DFT results

With WC, we obtain for Mg2SiO4 (Fd-3m) (remark: doubtful: it includes the strain energy of another functional's geometry) a formation energy of -2.88 eV per atom. When it is measured, the formation enthalpy is -2133.2 kJ/mol (γ (spinel), 298 K, assessed from calorimetry and phase equilibria).
Calculations on orthorhombic AuGaTeSe (I2₁2₁2₁, No. 24) with vdW-DF3-opt2 (remark: doubtful: the cell and its end members may not have kept one structure) yield an energy of mixing from AuGaTe2 and AuGaSe2 in the I-42d structure of 15.81 meV/atom.
With vdW-DF3-opt1, we obtain for cubic Ca₂CuGa (Fm3̄m, No. 225) a volume of 22.2 Å³ per atom.
With PET-MAD-S 1.6 (machine-learned potential), we obtain for monoclinic K₂SnHfSe₄ (P2/m, No. 10) (sheared by +3.38% between the [100] and [010] axes) an energy relative to the unstrained cell of 3.113 meV/atom and a shear stress of 1.067 GPa.
With DFT-PBEsol, we obtain for trigonal Sr₂Ni₃ (P3̄m1, No. 164) (remark: without LO-TO splitting) a highest zone-center phonon frequency of 273 cm⁻¹.
With MACE-MPA-0 (machine-learned potential), we obtain for enargite (Cu₃AsS₄) (biaxial ε∥ = +1%, (100) plane) a volume of 18.8 Å³ per atom. In experiments on unstrained Cu3AsS4 (Pmn21), the volume is 18.46 Å³/atom (diffraction).
With DFT-r2SCAN, we obtain for TiAg2Au (I4/mmm) (remark: doubtful: it relaxed to a cell whose proportions differ from the given one's by over 8%) a lowest optical phonon at the zone centre (negative if imaginary) of 95.95 cm⁻¹.
With r2SCAN+rVV10, we obtain for tetragonal Ag₂ZnSnS₄ (I4̄2m, No. 121) (+1.5% biaxial strain in (001), no Poisson relaxation) an energy relative to the unstrained cell of 4.082 meV/atom and a mean in-plane stress, positive in tension of 1.872 GPa.
Calculations on orthorhombic WMoRh₂ (Cmmm, No. 65) with DFT-HSE06 yield a calculated band gap of 0.00 eV.
Calculations on rhombohedral GaN (R3m, No. 160) with Tersoff (force field) yield a volume of 11.4 Å³ per atom. Experiment gives GaN (P63mc) a volume of 11.52 Å³/atom (diffraction).
Calculations on rhombohedral Mg₃Ta₂O₈ (R3̄m, No. 166) with revM11 yield a calculated smallest direct gap of 11.92 eV.
With BEEF-vdW, we obtain for Sc2RuPd (P4/mmm) (remark: without LO-TO splitting) a highest zone-center phonon frequency of 310 cm⁻¹.
With SevenNet-l3i5 (machine-learned potential), we obtain for cubic Ba₂ZrPbO₆ (Fm3̄m, No. 225) a volume of 15.9 Å³ per atom.
With rMS-RPBEl, we obtain for orthorhombic Mg₃Al (Fmmm, No. 69) a volume of 21.5 Å³ per atom.
With DFT-r2SCAN, we obtain for cubic MgHfPd₂ (Fm3̄m, No. 225) (biaxial ε∥ = +2%, (111) plane) a volume of 17.4 Å³ per atom.
With DFT-PBEsol, we obtain for Heusler Co2MnSb (Fm-3m) a net magnetic moment of 1.47 μB per atom.